A cobalt substitutional on ruthenium (Co_Ru) in RuRh₂Pd [P4/mmm, No. 123] (substitution level 1/8) was studied in r2SCAN, where its electronic density of states near the Fermi level (within about 0.4 eV) equals 1.133 states/eV per atom, its DOS spin polarization near EF equals -1.30 % and its maximum site-projected spin moment equals 2.101 μ_B. the (311) VCo₃ surface [Pm3̄m, No. 221] (thickness t = 6.3 Å) was studied in PBEsol (remark: doubtful), where its electronic density of states near the Fermi level (within about 0.2 eV) equals 1.121 states/eV per atom, its DOS spin polarization near EF equals -49.20 % and its maximum site-projected spin moment equals 1.462 μ_B. A two-dimensional crystal of In₂SeS [Pmn2₁, No. 31] (1L) was studied in TASK, where its calculated band gap equals 2.74 eV. Within PBEsol, ScZnGa₅ [P4/mmm, No. 123] is found to have an electronic density of states near the Fermi level (within about 0.4 eV) of 0.353 states/eV per atom. the (010) GaAlN₂ surface [Cm, No. 8] (thickness t = 6.3 Å) was studied in HSE06@PBE, where its ionisation energy equals 6.72 eV. A neutral Hf vacancy in HfZrAsP [P-6m2] (32-atom cell) was studied in HSE06, where its electronic density of states near the Fermi level (within about 0.4 eV) equals 0.304 states/eV per atom. the (100) VMoRu surface [P4/nmm, No. 129] (thickness t = 6.0 Å) was studied in HSE06, where its work function equals 3.80 eV. Within HSE06, the (010) Hf₂Zr₃Rh₃ surface [Immm, No. 71] (thickness t = 11.7 Å) (remark: doubtful: it includes the strain energy of another functional's geometry) is found to have a surface energy per unit area of 1.37 J/m². A tin substitutional on aluminum (Sn_Al) (site 3 of 4) in GaAl₂N₂P [P1, No. 1] (substitution level 1/8) was studied in r2SCAN, where its calculated energy separation between the highest filled and lowest empty states equals 0.000 eV. The (110) surface of PbFe2SnO6 [Pmn21] (8.9 Å film) was studied in HSE06 (remark: not the ground state), where its ionisation energy equals 5.91 eV. Within PBEsol, NbW6Mo5 [Immm] (remark: without LO-TO splitting) is found to have an ω_max(Γ) of 273 1/cm. A germanium substitutional on aluminum (Ge_Al) in Nb₆PtAl [Pm3̄, No. 200] (substitution level 1/4) was studied in HSE06, where its electronic density of states near the Fermi level (within about 0.4 eV) equals 0.917 states/eV per atom. Al₇P₄As₃ [R3, No. 146] was studied in r2SCAN, where its density equals 2.971 g cm⁻³, its mean distance to the closest neighbouring atom equals 2.389 Å, its cell length a equals 10.40 Å, its c equals 9.627 Å and its average bond length from As to its 4 closest atoms equals 2.447 Å. A cadmium substitutional on palladium (Cd_Pd) (11-fold site) in ZrPd₆Si₄ [P6̄m2, No. 187] (substitution level 1/36) was studied in PBEsol (remark: doubtful), where its ΔE_sub equals 2.01 eV. A (100)-cut slab of SrPdAuAs₂ (film thickness ~9 Å, plane indexed on the ordered lattice, Cd replacing the outermost Au atoms) was studied in HSE06, where its calculated band gap equals 0.00 eV. Within r2SCAN, a neutral missing silver atom (v_Ag) in CaAgF₄ [C2/c, No. 15] (simulation box of 24 atoms) is found to have a total magnetic moment per cell of 1.001 μ_B and a maximum site-projected spin moment of 0.295 μ_B. In the lab, CdSe0.6Te0.4 (hexagonal, P63mc) shows a band gap of 1.55 eV (film, optical absorption). Within HSE06, Cd5Se3Te2 [I-4m2] is found to have a calculated widest band gap in the vicinity of the Fermi level of 1.300 eV and a calculated energy separation between the highest filled and lowest empty states of 1.300 eV. A tellurium substitutional on indium (Te_In) in wolframite-type InVO₄ (substitution level 1/4) was studied in HSE06, where its calculated energy separation between the highest filled and lowest empty states equals 2.117 eV, its total magnetic moment per cell equals 1 μ_B and its maximum site-projected spin moment equals 0.953 μ_B. The (11-20) surface of Sr2TeBr2 [P-3m1] (4.7 Å film) was studied in WC (remark: doubtful: it includes the strain energy of another functional's geometry), where its surface energy per unit area equals 0.37 J/m². The (11-20) surface of HfCo2P2 [P-3m1] (12.7 Å film) was studied in rMS-RPBEl, where its work function equals 4.26 eV. A palladium substitutional on gold (Pd_Au) in Ba₂AuCu [Pmc2₁, No. 26] (substitution level 1/8) was studied in r2SCAN, where its electronic density of states near the Fermi level (within about 0.4 eV) equals 0.647 states/eV per atom. SnGe₄Se₃Te₂ [Cm, No. 8] was studied in PBE0, where its calculated widest band gap in the vicinity of the Fermi level equals 1.092 eV and its calculated energy separation between the highest filled and lowest empty states equals 1.092 eV. A bromine substitutional on selenium (Br_Se) in Ag₂AlBSe₄ [I4̄, No. 82] (substitution level 1/16) was studied in PBEsol, where its total magnetic moment per cell equals 0.926 μ_B and its maximum site-projected spin moment equals 0.192 μ_B. Al₈N₂P₄SbAs [Amm2, No. 38] was studied in HSE06 (remark: doubtful: it includes the strain energy of another functional's geometry), where its energy relative to the composition-weighted average of Al₄NP₂As and Al₄NP₂Sb in their Pmm2 forms equals 5.472 meV atom⁻¹.